face-centered cubic Lu was studied in PBE, where its D(E) averaged from about 0.2 eV below to about 0.2 eV above E$_F$ equals 1.543 states/eV per atom, its ⟨v$_F$⟩ equals 3.389 10⁵ m/s, its modulus of rigidity (Hill average) equals 26.28 GPa, its aggregate Young's modulus Y (VRH) equals 65.64 GPa, its single-crystal elastic constant C11 equals 69.50 GPa and its single-crystal elastic constant C12 equals 30.59 GPa. Experiment gives Lu (P63/mmc) a shear modulus of 27.2 GPa (single crystal, Hill average of measured single-crystal constants). Experiment gives Lu (hcp, P63/mmc) a Young's modulus of 68.4 GPa (300 K). Within PBEsol, orthorhombic Re$_2$TaTi (Pmmm) is found to have a D(E) averaged from about 0.2 eV below to about 0.2 eV above E$_F$ of 0.496 states/eV per atom and a ⟨v$_F$⟩ of 6.123 10⁵ m/s. Sn2Hg2Se3Te (Pmmm) was studied in LDA, where its D(E) averaged from about 0.2 eV below to about 0.2 eV above E$_F$ equals 0.281 states/eV per atom. GaInNAs (R3m) (at 4 GPa) was studied in optB88-vdW, where its D(E) averaged from about 0.2 eV below to about 0.2 eV above E$_F$ equals 0.242 states/eV per atom. tetragonal CuSnO$_2$ (P4mm) was studied in vdW-DF-C09 (remark: doubtful: it relaxed to a cell whose proportions differ from the given one's by over 8%), where its D(E) averaged from about 0.2 eV below to about 0.2 eV above E$_F$ equals 0.460 states/eV per atom and its ⟨v$_F$⟩ equals 3.347 10⁵ m/s. orthorhombic CuPd$_3$ (Pmmm) was studied in PBE, where its D(E) averaged from about 0.2 eV below to about 0.2 eV above E$_F$ equals 1.440 states/eV per atom and its ⟨v$_F$⟩ equals 2.274 10⁵ m/s. cubic SnAgLi$_2$ (F$\bar{4}$3m) was studied in AM05, where its D(E) averaged from about 0.2 eV below to about 0.2 eV above E$_F$ equals 0.270 states/eV per atom and its ⟨v$_F$⟩ equals 9.984 10⁵ m/s. HfMo (Pm-3m) was studied in r2SCAN, where its D(E) averaged from about 0.2 eV below to about 0.2 eV above E$_F$ equals 1.750 states/eV per atom and its ⟨v$_F$⟩ equals 4.455 10⁵ m/s. Within PBEsol, CoAgAl2 (P4mm) (on the lattice of CoCuAl2) is found to have a D(E) averaged from about 0.2 eV below to about 0.2 eV above E$_F$ of 0.451 states/eV per atom, a ⟨v$_F$⟩ of 4.280 10⁵ m/s, a near-E$_F$ spin polarization of -13.70 % and a max. atomic spin moment m$_s$ of 0.677 Bohr magnetons. monoclinic TiHf$_2$GeSi$_4$ (Pm) (+2.4% strain applied along the [010] axis) was studied in r2SCAN, where its D(E) averaged from about 0.2 eV below to about 0.2 eV above E$_F$ equals 0.434 states/eV per atom. Within PBE, orthorhombic IrTiO$_4$ (Cmmm) (+1.5% strain applied along the [001] axis) is found to have a D(E) averaged from about 0.2 eV below to about 0.2 eV above E$_F$ of 0.380 states/eV per atom. L12 Pt3Pb (Pm-3m) was studied in PBEsol, where its D(E) averaged from about 0.2 eV below to about 0.2 eV above E$_F$ equals 0.280 states/eV per atom, its ⟨v$_F$⟩ equals 3.044 10⁵ m/s, its modulus of rigidity (Hill average) equals 53.19 GPa, its aggregate Young's modulus Y (VRH) equals 147.0 GPa, its single-crystal elastic constant C11 equals 259.8 GPa and its single-crystal elastic constant C12 equals 180.7 GPa. Within optB88-vdW, WReSe4 (P-6m2) is found to have a D(E) averaged from about 0.2 eV below to about 0.2 eV above E$_F$ of 0.633 states/eV per atom. hexagonal PbFeTi (P$\bar{6}$2m) (at a pressure of 2 GPa) was studied in PBEsol, where its D(E) averaged from about 0.2 eV below to about 0.2 eV above E$_F$ equals 0.894 states/eV per atom, its near-E$_F$ spin polarization equals -43.44 % and its max. atomic spin moment m$_s$ equals 1.988 Bohr magnetons. monoclinic AuB$_3$P$_3$ (Pm) was studied in revPBE, where its D(E) averaged from about 0.2 eV below to about 0.2 eV above E$_F$ equals 0.163 states/eV per atom. Within PBEsol, rhombohedral HfFe$_2$SrO$_6$ (R32) is found to have a D(E) averaged from about 0.2 eV below to about 0.2 eV above E$_F$ of 0.419 states/eV per atom, a near-E$_F$ spin polarization of -76.00 % and a max. atomic spin moment m$_s$ of 2.586 Bohr magnetons. orthorhombic TaScMg$_2$ (Pmm2) was studied in r2SCAN, where its D(E) averaged from about 0.2 eV below to about 0.2 eV above E$_F$ equals 0.919 states/eV per atom. HfNbTi2Si4 (Pmmm) was studied in PBE, where its D(E) averaged from about 0.2 eV below to about 0.2 eV above E$_F$ equals 0.583 states/eV per atom. hexagonal Mn$_2$AsP$_2$ (P6$_3$/mmc) was studied in LDA, where its D(E) averaged from about 0.2 eV below to about 0.2 eV above E$_F$ equals 0.726 states/eV per atom. Within RPBE, tetragonal NiPdGeSi (P4mm) (ε$_{biax}$ = +0.8% in the (100) plane) is found to have a D(E) averaged from about 0.2 eV below to about 0.2 eV above E$_F$ of 0.302 states/eV per atom. Within r2SCAN, MoTi2Si6 (P-3m1) (at 5 GPa) is found to have a D(E) averaged from about 0.2 eV below to about 0.2 eV above E$_F$ of 0.335 states/eV per atom. Within PBE, rock-salt HfC (Fm-3m) (+1.12% shear strain between [001] and [110]) is found to have a D(E) averaged from about 0.2 eV below to about 0.2 eV above E$_F$ of 0.141 states/eV per atom. Within PBE, Ru2IrNi2Al5 (P4mm) (+0.75% biaxial strain in the (001) plane) is found to have a D(E) averaged from about 0.2 eV below to about 0.2 eV above E$_F$ of 0.444 states/eV per atom. Within LDA, a 2D slab of SnHfSe$_{10}$ is found to have a D(E) averaged from about 0.2 eV below to about 0.2 eV above E$_F$ of 0.174 states/eV per atom. rhombohedral SnSi$_4$C$_3$Ge$_2$ (R3m) was studied in optB88-vdW, where its D(E) averaged from about 0.2 eV below to about 0.2 eV above E$_F$ equals 0.149 states/eV per atom. Within revPBE, rhombohedral Cr$_3$Mo$_3$Si$_2$ (R32) (-1.5% strain applied along the [0001] axis) is found to have a D(E) averaged from about 0.2 eV below to about 0.2 eV above E$_F$ of 0.635 states/eV per atom. Within PBEsol, rhombohedral Ti$_3$Hf$_2$N$_5$ (R$\bar{3}$m) (-1% strain applied along the [0001] axis) is found to have a D(E) averaged from about 0.2 eV below to about 0.2 eV above E$_F$ of 0.369 states/eV per atom, an E$_{strained}$ − E$_{unstrained}$ of 1.264 meV per atom and a longitudinal stress in uniaxial tension (+) or compression (−) of -3.810 GPa. tetragonal Ga$_2$AgHf (P4/mmm) (ε$_{biax}$ = +1.5% in the (001) plane) was studied in PBE, where its D(E) averaged from about 0.2 eV below to about 0.2 eV above E$_F$ equals 0.341 states/eV per atom, its ⟨v$_F$⟩ equals 6.843 10⁵ m/s, its E$_{strained}$ − E$_{unstrained}$ equals 3.668 meV per atom and its mean biaxial stress (tension positive) equals 2.119 GPa. B2 YZn (Pm-3m) was studied in r2SCAN, where its D(E) averaged from about 0.2 eV below to about 0.2 eV above E$_F$ equals 0.897 states/eV per atom and its ⟨v$_F$⟩ equals 3.898 10⁵ m/s. Within PBEsol, monoclinic Ni$_2$PdCoSi$_2$Ge$_2$ (Pm) is found to have a D(E) averaged from about 0.2 eV below to about 0.2 eV above E$_F$ of 0.289 states/eV per atom. monoclinic In$_3$Au$_2$ (C2/m) (at a pressure of 0.5 GPa) was studied in r2SCAN, where its D(E) averaged from about 0.2 eV below to about 0.2 eV above E$_F$ equals 0.353 states/eV per atom. cubic LiMg$_2$Ge (F$\bar{4}$3m) was studied in AM05 (remark: doubtful), where its D(E) averaged from about 0.2 eV below to about 0.2 eV above E$_F$ equals 0.395 states/eV per atom and its ⟨v$_F$⟩ equals 7.785 10⁵ m/s.